First-principles data

In the lab, ZnSe (F-43m) shows a volume of 22.76 Å³/atom (diffraction). r2SCAN meta-GGA predicts that ZnSe has an average volume per atom of 22.7 Å^3/atom. SCAN+rVV10 predicts that CdSnGeZnO4 (Pm) (remark: doubtful) has a me* of 0.56 mₑ. HSE06 hybrid DFT gives Zn5Cu3 (P4/mmm) a density of states within about 0.2 eV of the Fermi energy of 0.184 states/eV per atom. r2SCAN meta-GGA predicts that cubic TiRuFeGe (F-43m, no. 216) has a theoretical Eg^dir of 0.453 eV. r2SCAN meta-GGA predicts that tetragonal In2PtAg (P4/mmm, no. 123) has a density of states within about 0.2 eV of the Fermi energy of 0.276 states/eV per atom, an intraband plasma frequency ωp (isotropic average) of 7.244 eV, an ab-plane unscreened plasma frequency of 7.173 eV, a c-axis Drude plasma frequency of 7.383 eV, an orientationally averaged ρλ figure of merit of 11.58 10⁻¹⁶ Ω m² and an in-plane ρλ product of 11.65 10⁻¹⁶ Ω m². As measured, unstrained AgNCO (Cmcm) has an optical gap of 4.0 eV (optical). RS-DDH gives orthorhombic AgNCO (Cmcm, no. 63) (+1.6% biaxial strain in the (010) plane, other dimensions held) a theoretical bandgap energy of 4.12 eV. r2SCAN meta-GGA predicts that orthorhombic Hf2ZrCN2 (Fmmm, no. 69) has a density of states within about 0.4 eV of the Fermi energy of 0.222 states/eV per atom. Experimentally, SiO2 (P3221) has a volume of 12.58 Å³/atom (298 K, diffraction). DFT (PBEsol) gives alpha-quartz SiO2 an average volume per atom of 12.9 Å^3/atom. r2SCAN meta-GGA gives tetragonal MgCd2S2Se (I-4m2, no. 119) (+1.6% biaxial strain in the (001) plane) (remark: without LO-TO splitting) a highest Γ-point phonon frequency of 335 cm-1. DFT (PBEsol) gives orthorhombic Si7C (Pmm2, no. 25) an average volume per atom of 17.1 Å^3/atom. DD-r2SCANH gives tetragonal LiCaAs (P4/nmm, no. 129) a theoretical Eg^dir of 2.265 eV. r2SCAN meta-GGA predicts that TaNbV4 (F-43m) (remark: without LO-TO splitting) has a highest Γ-point phonon frequency of 349 cm-1. r2SCAN meta-GGA gives cubic SrCu2 (Fd-3m, no. 227) an average volume per atom of 19.4 Å^3/atom. LDA+SOC predicts that tetragonal LaPdZnGe2 (I-4m2, no. 119) (-1% biaxial strain in the (110) plane) has a density of states within about 0.2 eV of the Fermi energy of 0.262 states/eV per atom. r2SCAN meta-GGA predicts that monoclinic CsH2N (P2_1/m, no. 11) has an average volume per atom of 17.8 Å^3/atom. PBEsol0 predicts that rhombohedral LiFeF6 (R-3, no. 148) (+1.8% shear strain between [0001] and [11-20]) has a lowest zone-center optical phonon frequency (negative if imaginary) of 82.52 cm-1. DFT (PBEsol) gives Al2PtPd (P4/mmm) a stiffness matrix element C13 of 172.5 GPa, a stiffness matrix element C33 of 213.4 GPa, a stiffness matrix element C44 of 88.47 GPa, an intraband plasma frequency ωp (isotropic average) of 7.764 eV, an ab-plane unscreened plasma frequency of 7.841 eV and an orientationally averaged ρλ figure of merit of 8.315 10⁻¹⁶ Ω m². r2SCAN meta-GGA gives In2B3N5 (I-4m2) (at 2 GPa) (remark: doubtful: two programs disagree under PBEsol) a low-frequency dielectric constant of 18.7. In the lab, unstrained HfO2 (P21/c) shows a volume of 11.53 Å³/atom (diffraction). DFT (PBEsol) predicts that tetragonal HfO2 (-3.6% biaxial strain in the (001) plane) has an average volume per atom of 10.2 Å^3/atom. DFT (PBEsol) gives trigonal ZrV5O3 (P31m, no. 157) an average volume per atom of 11.1 Å^3/atom. r2SCAN meta-GGA gives tetragonal MgLi2SiSe4 (I-42m, no. 121) (remark: without LO-TO splitting) a highest Γ-point phonon frequency of 446 cm-1. DFT (PBEsol) predicts that Fr3CsAt4 (Im-3m) has a me* of 0.19 mₑ. PET-OMAD-S (machine-learned potential) gives Li2Al2SSe3 (C2) a bulk modulus of 40 GPa. DFT (PBEsol) gives monoclinic AlInGa2N2As2 (Pm, no. 6) an average volume per atom of 17.2 Å^3/atom.